{"compound": "tetragonal MoVNb2", "space_group": "P4/mmm, No. 123", "method": "HSE", "remark": "without LO-TO splitting", "highest zone-center phonon [cm⁻¹]": 264}
{"compound": "ZnHg2STe2", "space_group": "P3m1", "method": "PET-MAD-S 1.6 (machine-learned potential)", "remark": "without LO-TO splitting", "highest zone-center phonon [cm⁻¹]": 260}
{"compound": "cubic Al4Rh3Pt", "space_group": "Im-3m, No. 229", "method": "MACE-MPA-0 (machine-learned potential)", "remark": "without LO-TO splitting", "highest zone-center phonon [cm⁻¹]": 301}
{"compound": "hexagonal V2CTe", "space_group": "P63/mmc, No. 194", "method": "PET-MAD-S 1.6 (machine-learned potential)", "remark": "without LO-TO splitting", "highest zone-center phonon [cm⁻¹]": 604}
{"compound": "monoclinic Sn2Ag8Sb", "space_group": "C2/m, No. 12", "method": "MACE-MPA-0 (machine-learned potential)", "remark": "without LO-TO splitting", "highest zone-center phonon [cm⁻¹]": 154}
{"compound": "trigonal ordered Hf0.75Ti0.25Pd3", "space_group": "P-3m1, No. 164", "method": "GGA-PBEsol", "remark": "without LO-TO splitting", "highest zone-center phonon [cm⁻¹]": 229}
{"compound": "monoclinic ZnCd5S5Se", "space_group": "Cm, No. 8", "method": "PET-OMat-S+D3(BJ) (machine-learned potential)", "remark": "without LO-TO splitting", "highest zone-center phonon [cm⁻¹]": 302}
{"compound": "trigonal RuSrTeO6", "space_group": "P312, No. 149", "method": "SevenNet-l3i5 (machine-learned potential)", "remark": "without LO-TO splitting", "highest zone-center phonon [cm⁻¹]": 610}
{"compound": "orthorhombic ordered Mg0.2Hg0.2Zn0.6Se", "space_group": "Imm2, No. 44", "method": "PET-MAD-S 1.6 (machine-learned potential)", "remark": "without LO-TO splitting", "highest zone-center phonon [cm⁻¹]": 328}
{"compound": "L10 GaNi2Fe", "space_group": "I4/mmm, No. 139", "method": "GGA-PBEsol", "remark": "without LO-TO splitting", "highest zone-center phonon [cm⁻¹]": 277}
{"compound": "Lu", "space_group": "P63/mmc", "system": "-1.5% uniaxial strain along [11-20]", "method": "SevenNet-l3i5 (machine-learned potential)", "remark": "without LO-TO splitting", "highest zone-center phonon [cm⁻¹]": 93}
{"compound": "orthorhombic SnAgAu4", "space_group": "Cmmm, No. 65", "method": "GGA-PBEsol", "remark": "without LO-TO splitting", "highest zone-center phonon [cm⁻¹]": 149}
{"compound": "tetragonal AlAg2BaS4", "space_group": "I-42m, No. 121", "method": "PET-MAD-S 1.6 (machine-learned potential)", "remark": "without LO-TO splitting", "highest zone-center phonon [cm⁻¹]": 433}
{"compound": "tetragonal Ga7Pt2Sc", "space_group": "I4/mmm, No. 139", "method": "SevenNet-0 (machine-learned potential)", "remark": "without LO-TO splitting", "highest zone-center phonon [cm⁻¹]": 185}
{"compound": "rhombohedral Mg2SrP2O8", "space_group": "R3m, No. 160", "method": "SevenNet-l3i5 (machine-learned potential)", "remark": "without LO-TO splitting", "highest zone-center phonon [cm⁻¹]": 1154}
{"compound": "cubic TaGaBa2O6", "space_group": "Fm-3m, No. 225", "method": "SevenNet-l3i5 (machine-learned potential)", "remark": "without LO-TO splitting", "highest zone-center phonon [cm⁻¹]": 737}
{"compound": "ZrPt6Al", "space_group": "P4/mmm", "method": "HSE", "remark": "without LO-TO splitting", "highest zone-center phonon [cm⁻¹]": 245}
{"compound": "tetragonal Ti2Ca2O5", "space_group": "P4/mmm, No. 123", "method": "HSE", "remark": "without LO-TO splitting", "highest zone-center phonon [cm⁻¹]": 560}
{"compound": "monoclinic SnPt6Sr2", "space_group": "C2/m, No. 12", "method": "GGA-PBEsol", "remark": "without LO-TO splitting", "highest zone-center phonon [cm⁻¹]": 230}
{"compound": "rutile HfO2", "method": "GGA-PBEsol", "remark": "doubtful; without LO-TO splitting", "highest zone-center phonon [cm⁻¹]": 799, "observed": "HfO2 (P21/c): highest zone-centre phonon = 773 cm⁻¹ (Raman scattering)"}
{"compound": "MgHgZnS3", "space_group": "P3m1", "method": "GGA-PBEsol", "remark": "without LO-TO splitting", "highest zone-center phonon [cm⁻¹]": 397}
{"compound": "Lu4AuCu2Ga", "space_group": "R-3m", "method": "GGA-PBEsol", "remark": "without LO-TO splitting", "highest zone-center phonon [cm⁻¹]": 162}
{"compound": "rhombohedral Pb2ZnPtO6", "space_group": "R3, No. 146", "method": "PET-OMat-S (machine-learned potential)", "remark": "without LO-TO splitting", "highest zone-center phonon [cm⁻¹]": 565}
{"compound": "tetragonal NiRu2Co", "space_group": "P4/mmm, No. 123", "method": "PET-OMat-S (machine-learned potential)", "remark": "without LO-TO splitting", "highest zone-center phonon [cm⁻¹]": 233}